DFT results

Task: estimate the PBE result for a two-dimensional crystal of Sb2STe2.
Answer: CBM depth below vacuum 4.43 eV

Task: estimate the PBE result for the (11-20) surface of TiMoC (P3m1) (6.0 Å film).
Answer: average DOS within approximately ±0.2 eV of the Fermi level 0.916 states/eV per atom

Task: estimate the AM05 result for ZrHfGeSiO8 (Pmmm).
Answer: CBM effective mass 0.31 m₀

Q: What does PBE give for a (1 0 0) slab of tin germanide (Sn3Ge2) (P4/mbm, tetragonal) (film thickness 4.0 Å)?
A: The average DOS within approximately ±0.2 eV of the Fermi level is 0.462 states/eV per atom.

Task: estimate the r²SCAN+rVV10 result for a MoGeSi(0 1 0) slab (Fdd2, orthorhombic) (film thickness 4.4 Å) (remark: doubtful: it includes the strain energy of another functional's geometry).
Answer: E_surf 2.01 J m⁻²

Q: What does PBE give for Zn2SiGeP4 (I-4, tetragonal)?
A: The K_0 is 83 GPa.

Task: estimate the SevenNet-0 (machine-learned potential) result for a Sn dopant on a Sb site (site 2 of 2) in GeSb2Se2Te2 (R3m, rhombohedral) (substituted fraction x = 1/8) (remark: doubtful: it includes the strain energy of another functional's geometry).
Answer: substitution energy E_sub -0.40 eV

Task: estimate the r²SCAN+D3(BJ)-ATM result for a (0 1 0) slab of yttrium scandium indium nitride (Y2ScInN4) (C2/m, monoclinic) (film thickness 6.7 Å).
Answer: CBM depth below vacuum 2.60 eV

Q: What does LDA give for a (10-10) slab of cesium cadmium bromide (CsCdBr3) (P6_3/mmc, hexagonal) (film thickness 13.2 Å)?
A: The theoretical minimum direct band gap is 2.846 eV.
When bulk CsCdBr3 (P63/mmc) is measured, the optical gap is 4.1 eV (experimental value quoted from earlier work).

Task: estimate the HSE06 result for a (0 0 1) slab of clausthalite (PbSe) (film thickness 18.5 Å).
Answer: CBM depth below vacuum 3.54 eV
Experimentally, PbSe (Fm-3m) has an electron affinity of 4.2 eV.

Q: What does PBEsol give for a (1 1 0) slab of indium aluminum nitride (InAlN2) (I-42d, tetragonal) (film thickness 8.3 Å)?
A: The E_surf is 1.93 J m⁻².

Q: What does r2SCAN give for P substituting for Si in SnGeSi (P-3m1) (1 in 8) (remark: doubtful: it includes the strain energy of another functional's geometry)?
A: The substitution energy E_sub is 0.44 eV.

Task: estimate the HSE06 result for a (0 1 0) slab of chromium fluoride (CrF2) (P2_1/c, monoclinic) (film thickness 6.9 Å).
Answer: maximum local spin moment 3.761 μ_B

Task: estimate the PW91 result for a hcp Ru(10-10) slab (film thickness 7.1 Å) (remark: doubtful: it includes the strain energy of another functional's geometry).
Answer: E_surf 2.93 J m⁻²

Q: What does r2SCAN give for alpha-GeTe?
A: The formation energy per atom is -0.04 eV per atom.
In the lab, it shows a formation enthalpy of -33.5 kJ/mol.

Task: estimate the revTPSS result for a sheet of SiC.
Answer: theoretical bandgap energy 2.65 eV

Q: What does LDA give for a (0001) slab of TaW3 intermetallic (R-3m, rhombohedral) (film thickness 5.6 Å) (remark: doubtful: it includes the strain energy of another functional's geometry)?
A: The E_surf is 3.98 J m⁻².

Q: What does PBEsol give for a (11-20) slab of indium gallium arsenide (In2Ga3As5) (R3m, rhombohedral) (film thickness 8.2 Å)?
A: The CBM depth below vacuum is 3.97 eV.

Task: estimate the r2SCAN result for CdMgZnO3 (P1).
Answer: average volume per atom 13.2 Å3/atom

Task: estimate the SevenNet-l3i5+D3(BJ) (machine-learned potential) result for a neutral Se vacancy (site 2 of 4) in In3GaSe4 (P3m1) (32-atom cell, from the pure elements).
Answer: formation enthalpy 2.01 eV

Task: estimate the PBEsol result for La2Y2ScAl3O12 (P-4).
Answer: theoretical bandgap energy 3.51 eV

Q: What does PBEsol give for a ferroelectric LiNbO3(11-20) slab (R3c, rhombohedral) (film thickness 7.6 Å)?
A: The valence band maximum below the vacuum level is 7.01 eV.

Q: What does r2SCAN give for Sb substituting for Nb (site 2 of 2) in TaNb2WO8 (Cmm2) (12.5% Sb)?
A: The average DOS within approximately ±0.4 eV of the Fermi level is 0.327 states/eV per atom.

Task: estimate the PET-OMat-S (machine-learned potential) result for MgZnO2 (P-4m2).
Answer: K_0 120 GPa

Task: estimate the r2SCAN result for a two-dimensional crystal of As2Te3.
Answer: valence band maximum below the vacuum level 5.08 eV

Q: What does optB88-vdW give for an anti-CdCl2-type Cs2O(11-20) slab (R-3m, rhombohedral) (film thickness 6.2 Å)?
A: The CBM depth below vacuum is 1.93 eV.
Measurements on Cs2O (R-3m) find an electron affinity of 0.6 eV (n-type).

Q: What does PET-OMAD-S (machine-learned potential) give for the (110) surface of β-cristobalite SiO2 (I-42d) (12.5 Å film)?
A: The E_surf is 1.99 J m⁻².
Experiment gives SiO2 (phase not stated) a mean surface energy of 0.2577 J/m² (powder, filler surface in air, sum of dispersion and polar components, gravimetric wetting measurement).

Task: estimate the HSE06@PBE result for SnS2 (I-42d).
Answer: theoretical minimum direct band gap 2.904 eV
As measured, SnS2 (P-3m1) has a smallest direct gap of 2.88 eV (optical measurement).

Task: estimate the PW91 result for tin germanide (SnGe) (C2/m, monoclinic) (remark: doubtful: it includes the strain energy of another functional's geometry).
Answer: formation energy per atom 0.18 eV per atom

Q: What does SevenNet-0 (machine-learned potential) give for zinc tungsten oxide (ZnWO4) (P2/c, monoclinic)?
A: The average volume per atom is 11.6 Å3/atom.
Experiment gives it a volume of 11.07 Å³/atom (293 K, diffraction).

Q: What does PET-MAD-S 1.6 (machine-learned potential) give for neutral In on the Sc site (site 2 of 2) in scandium indium nitride (Sc4InN5) (R-3m, rhombohedral) (30-atom cell, μ_i = μ_i(pure element))?
A: The formation enthalpy is 4.74 eV.

Task: estimate the rev-vdW-DF2 result for TiWGe2Si2 (F222, orthorhombic).
Answer: average DOS within approximately ±0.2 eV of the Fermi level 0.392 states/eV per atom